With rev-vdW-DF2, we obtain for PbGePBr (Pmn2_1, No. 31) a lattice parameter along the a axis of 3.869 Å, a lattice parameter b of 11.44 Å and a c-axis length of 4.613 Å.

With PBE, we obtain for Cl substituting for Se (Cl_Se) in Cd2SeTe (P-4m2, No. 115) (site fraction 1/8) a lattice parameter along the a axis of 4.572 Å, a c-axis length of 6.388 Å, an average bond length at the dopant site (4 nearest neighbors) of 2.931 Å and an atomic volume change ΔΩ/Ω_0 of 1.382 %.

Experiment gives Bi2OS2 (P4/nmm) a = 3.961, c = 13.802 Å (tetragonal layered, CeOBiS2 type, 300 K, synchrotron powder XRD). Calculations on Bi2OS2 (P4/nmm, No. 129) with r2SCAN+D3(BJ) yield a lattice parameter along the a axis of 3.947 Å, a c-axis length of 13.90 Å, a mass per unit volume of 7.639 g/cm³, a mean nearest-neighbor separation of 2.498 Å and an avg. interlayer spacing of 13.90 Å.

Calculations on Br substituting for S (site 2 of 3) in W4S3Se5 (P3m1) (1 in 9) with PBE+D3(BJ) yield a lattice parameter along the a axis of 3.235 Å, a c-axis length of 25.18 Å, an average bond length at the dopant site (3 nearest neighbors) of 2.634 Å and an atomic volume change ΔΩ/Ω_0 of 0.661 %.

With PBEsol, we obtain for the scandium indium nitride Sc3InN4 (C2/m, No. 12) a lattice parameter along the a axis of 20.95 Å, a lattice parameter b of 3.200 Å, a c-axis length of 5.539 Å and a β (conventional cell) of 95.39 °.

Calculations on SnSi4 (Cm) with PBEsol yield a lattice parameter along the a axis of 6.912 Å, a lattice parameter b of 4.002 Å and a c-axis length of 16.54 Å.

Calculations on P substituting for S (P_S) (site 3 of 7) in Hf2Sn3S7Se3 (P3m1, No. 156) (4.76% P-doped) with PBE+D3(BJ) yield a lattice parameter along the a axis of 3.685 Å, a c-axis length of 29.01 Å, an average bond length at the dopant site (3 nearest neighbors) of 2.568 Å and an atomic volume change ΔΩ/Ω_0 of -1.260 %.

With PBEsol, we obtain for Ni substituting for Co (Ni_Co) in full-Heusler TiCo2Sn (12.5% Ni-doped) a lattice parameter along the a axis of 6.007 Å, an average bond length at the dopant site (8 nearest neighbors) of 2.600 Å and an atomic volume change ΔΩ/Ω_0 of 0.141 %.

With r2SCAN+D3(BJ), we obtain for SnGeSe4 (P2/m) a lattice parameter along the a axis of 6.163 Å, a lattice parameter b of 3.711 Å, a c-axis length of 6.446 Å, a mass per unit volume of 5.714 g/cm³, a mean nearest-neighbor separation of 2.602 Å and a β (conventional cell) of 90.11 °.

Calculations on the hafnium niobium nitride HfNbN2 (P-3m1, No. 164) with LDA yield a lattice parameter along the a axis of 3.019 Å and a c-axis length of 10.83 Å.

With r²SCAN, we obtain for the magnesium zinc oxide MgZn2O3 (P3m1, No. 156) a lattice parameter along the a axis of 3.253 Å and a c-axis length of 15.51 Å.

Calculations on GeGa2Te4 (R3m, No. 160) with rVV10 yield a lattice parameter along the a axis of 4.146 Å, a c-axis length of 40.24 Å, a mass per unit volume of 6.007 g/cm³, a mean nearest-neighbor separation of 2.841 Å and an avg. interlayer spacing of 13.41 Å.

With PBEsol, we obtain for Ag substituting for Pd (Ag_Pd) in Pd-Au compound PdAu (R-3m, No. 166) (+0.8% biaxial strain in the (0001) plane (cubic {111}), 1 in 16 substituted) a lattice parameter along the a axis of 2.840 Å, a c-axis length of 13.62 Å, an average bond length at the dopant site (12 nearest neighbors) of 2.833 Å and an atomic volume change ΔΩ/Ω_0 of 0.078 %.

With PBE, we obtain for Mn substituting for Ni in LuNi2B2C (I4/mmm) (1 in 10) a lattice parameter along the a axis of 3.470 Å, a c-axis length of 10.58 Å, an average bond length at the dopant site (4 nearest neighbors) of 2.029 Å and an atomic volume change ΔΩ/Ω_0 of 0.139 %.

Calculations on the scandium indium aluminum nitride Sc2InAl3N6 (Amm2, No. 38) with PBE yield a lattice parameter along the a axis of 4.398 Å, a lattice parameter b of 4.403 Å and a c-axis length of 12.93 Å.

With PBE, we obtain for C substituting for Ge (C_Ge) (site 2 of 2) in GeSi5 (P3m1, No. 156) (site fraction 1/6) a lattice parameter along the a axis of 3.854 Å, a c-axis length of 18.86 Å, an average bond length at the dopant site (4 nearest neighbors) of 2.011 Å and an atomic volume change ΔΩ/Ω_0 of -3.777 %.

Calculations on C substituting for N (C_N) (site 5 of 6) in molybdenum chromium nitride Mo7CrN8 (Cm, No. 8) (site fraction 1/16) with PBE yield a lattice parameter along the a axis of 9.926 Å, a lattice parameter b of 5.726 Å, a c-axis length of 5.596 Å, an average bond length at the dopant site (6 nearest neighbors) of 2.141 Å and an atomic volume change ΔΩ/Ω_0 of 0.230 %.

Calculations on 2H-AgCoO2 (P63/mmc) with PBEsol yield a lattice parameter along the a axis of 2.843 Å, a c-axis length of 12.24 Å, a mass per unit volume of 7.706 g/cm³, a mean nearest-neighbor separation of 1.949 Å and a minimum nearest-neighbour distance of 1.894 Å.

In the lab, ZrFe2 (Fd-3m) shows a = 7.06 Å. Calculations on C15 ZrFe2 (Fd-3m, No. 227) with PBEsol yield a lattice parameter along the a axis of 6.921 Å.

When LaRh3B2 (P6/mmm) is measured, a = 5.48, c = 3.137 Å (CeCo3B2 type). Calculations on LaRh3B2 (P6/mmm) with r²SCAN yield a lattice parameter along the a axis of 5.490 Å and a c-axis length of 3.141 Å.

With PBEsol, we obtain for Ge substituting for Al (site 2 of 4) in Ru5Cu2Al7 (P4/mmm) (7.14% Ge) a lattice parameter along the a axis of 3.027 Å, a c-axis length of 20.08 Å, an average bond length at the dopant site (14 nearest neighbors) of 2.737 Å and an atomic volume change ΔΩ/Ω_0 of 0.232 %.

With r²SCAN, we obtain for YScSi2O7 (C2, No. 5) a lattice parameter along the a axis of 6.716 Å, a lattice parameter b of 8.676 Å and a c-axis length of 4.684 Å.

Calculations on In substituting for Zn (In_Zn) in calcite-type zinc(II) carbonate (site fraction 1/8) with PBEsol yield a lattice parameter along the a axis of 4.703 Å, a c-axis length of 15.21 Å, an average bond length at the dopant site (6 nearest neighbors) of 2.294 Å and an atomic volume change ΔΩ/Ω_0 of 3.936 %.

Calculations on Sb substituting for Si (Sb_Si) (site 3 of 3) in Mo2Si3C5 (R3m, No. 160) (site fraction 1/12) with PBE yield a lattice parameter along the a axis of 3.138 Å, a c-axis length of 41.10 Å, an average bond length at the dopant site (4 nearest neighbors) of 2.090 Å and an atomic volume change ΔΩ/Ω_0 of 2.164 %.

Calculations on Al substituting for Sn in HfSn2SiO8 (C2/m) (1 in 6) with PBE yield a lattice parameter along the a axis of 9.194 Å, a lattice parameter b of 6.184 Å, a c-axis length of 4.693 Å, an average bond length at the dopant site (6 nearest neighbors) of 1.966 Å and an atomic volume change ΔΩ/Ω_0 of -2.213 %.

Measurements on Cu2SO5 (C2/m) find a = 9.37, b = 6.319, c = 7.639 Å (on the paper's own axes) and a density of 4.17 g/cm³ (dolerophanite, specific gravity). Calculations on Cu2SO5 (C2/m) with PBE yield a lattice parameter along the a axis of 9.576 Å, a lattice parameter b of 6.489 Å, a c-axis length of 7.925 Å, a mass per unit volume of 3.905 g/cm³, a mean nearest-neighbor separation of 1.652 Å and a β (conventional cell) of 124.3 °.

Calculations on GeSiCSn (P-4m2, No. 115) with PBE yield a lattice parameter along the a axis of 3.697 Å and a c-axis length of 10.95 Å.

Calculations on Ga2AsSb (P3m1, No. 156) with PBE yield a lattice parameter along the a axis of 4.227 Å, a c-axis length of 6.966 Å, a mass per unit volume of 5.179 g/cm³, a mean nearest-neighbor separation of 2.553 Å and a minimum nearest-neighbour distance of 2.509 Å.

Experiment gives Sn (white, I41/amd) a density of 7.304 g/cm³ (293.15 K). Calculations on Sn (elemental tin) (Ia-3, No. 206) with r²SCAN yield a lattice parameter along the a axis of 8.016 Å, a mass per unit volume of 6.124 g/cm³, a mean nearest-neighbor separation of 2.840 Å and an average bond length from Sn to its 4 closest atoms of 2.870 Å.

In the lab, ZnO (Fm-3m) shows a = 4.28 Å (rock salt, high-pressure allotrope) and a density of 6.91 g/cm³ (rock salt). With PBE, we obtain for B1 zinc monoxide a lattice parameter along the a axis of 4.330 Å, a mass per unit volume of 6.658 g/cm³, a mean nearest-neighbor separation of 2.165 Å and an average bond length from Zn to its 6 closest atoms of 2.165 Å.

When Nb3Os (Pm-3n) is measured, a = 5.14 Å (experimental value quoted from earlier compilations). Calculations on Cr3Si-type Nb3Os with PBE yield a lattice parameter along the a axis of 5.157 Å.

Calculations on YAl2N3 (P21/m) with r²SCAN yield a lattice parameter along the a axis of 5.660 Å, a lattice parameter b of 3.047 Å, a c-axis length of 7.517 Å, a mass per unit volume of 4.741 g/cm³, a mean nearest-neighbor separation of 2.020 Å and a β (conventional cell) of 92.58 °.